Computed values

TaW [Cmmm, orthorhombic] by DFT (r2SCAN) => bulk modulus 256 GPa
Th$_2$C$_2$Te [C2/c, monoclinic] by DFT (r2SCAN) => bulk modulus 92 GPa
Sc$_3$RuB$_7$ [Cmcm, orthorhombic] by DFT (r2SCAN) => bulk modulus 204 GPa
TiV$_2$N [P4/nmm, tetragonal] by DFT (r2SCAN) => bulk modulus 200 GPa
Y$_2$GeI$_2$ [R$\bar{3}$m, rhombohedral] by r2SCAN+D4 => bulk modulus 24 GPa
Rb$_2$ZnSnTe$_4$ [I$\bar{4}$2m, tetragonal] by r2SCAN+rVV10 => bulk modulus 21 GPa
Zr6CuBi2 [P-62m] by DFT (r2SCAN) => bulk modulus 110 GPa
Mg$_2$GaSbN$_4$ [Pc, monoclinic] by DFT (r2SCAN) => bulk modulus 142 GPa
pseudobrookite magnesium dititanate by r2SCAN+rVV10 => bulk modulus 181 GPa; vs measured: bulk modulus 165 GPa (karrooite (pseudobrookite type), ordered cations, K' fixed at 4, high-pressure X-ray diffraction)
Ca$_2$SnGeN$_4$ [I$\bar{4}$2m, tetragonal] by DFT (r2SCAN) => bulk modulus 125 GPa
CeBi₂O₄Se [P4/mmm, no. 123] by r2SCAN+rVV10 => bulk modulus 111 GPa
CrVO4-type titanium(III) orthophosphate [Cmcm, orthorhombic] by r2SCAN+U => bulk modulus 106 GPa; vs measured: bulk modulus 72 GPa (single crystal, room-temperature X-ray diffraction under pressure)
AgCuIn$_2$Te$_2$S$_2$ [C2, monoclinic] by r2SCAN+rVV10 => bulk modulus 57 GPa
BaHg$_2$Tl$_2$ [P4$_2$/mnm, tetragonal] by r2SCAN+rVV10 => bulk modulus 38 GPa
Zr$_3$Ru [P4/mmm, tetragonal] by DFT (r2SCAN) => bulk modulus 123 GPa
Mn2CrO6 [P-31m] by DFT (r2SCAN) => bulk modulus 239 GPa
Sr$_2$Bi$_2$Te$_5$ [P$\bar{3}$m1, trigonal] by r2SCAN+rVV10 => bulk modulus 32 GPa
lutetium nickelate perovskite [P2$_1$/c, monoclinic] by r2SCAN+U => bulk modulus 201 GPa
RuZn [P$\bar{6}$m2, hexagonal] by DFT (r2SCAN) => bulk modulus 196 GPa
Y$_2$Hf$_2$N$_3$ [C2/m, monoclinic] by DFT (r2SCAN) => bulk modulus 166 GPa
Nb$_5$Sn [Cmmm, orthorhombic] by DFT (r2SCAN) => bulk modulus 169 GPa
Tl$_2$V$_3$O$_8$ [P4bm, tetragonal] by r2SCAN+U => bulk modulus 42 GPa
Cu2MnAl Heusler alloy [Fm-3m] by DFT (r2SCAN) => bulk modulus 131 GPa; vs measured: bulk modulus 109.9 GPa (300 K, from the elastic constants measured by Michelutti et al.)
InGa3Te4 [P63mc] by DFT (r2SCAN) => bulk modulus 17 GPa